Simulation summary

tetragonal Ni₆SiAs in P4/mmm, No. 123
functional: GGA-PBEsol
volume: 10.7 Å3/atom

rhombohedral LaZnAsO in R3̄m, No. 166
functional: SevenNet-0 (machine-learned potential)
volume: 19.9 Å3/atom

In3AlN3Sb in R3m
functional: HSE
volume: 18.0 Å3/atom

ScTaIr2 in Pm
functional: LDA
volume: 15.7 Å3/atom

fct CoPt, -1.2% uniaxial strain along [110]
functional: BEEF-vdW
volume: 13.7 Å3/atom
experiment: unstrained CoPt (P4/mmm): volume 13.34 Å³/atom (diffraction)

hexagonal InAlO₂ in P6₃/mmc, No. 194
functional: LAK
volume: 12.0 Å3/atom

tetragonal MgBeGe₂As₄ in I4̄, No. 82
functional: HISS
volume: 21.8 Å3/atom

tetragonal Si₂C₃ in I4̄m2, No. 119, at 10 GPa
functional: GFN1-xTB (tight binding)
volume: 9.6 Å3/atom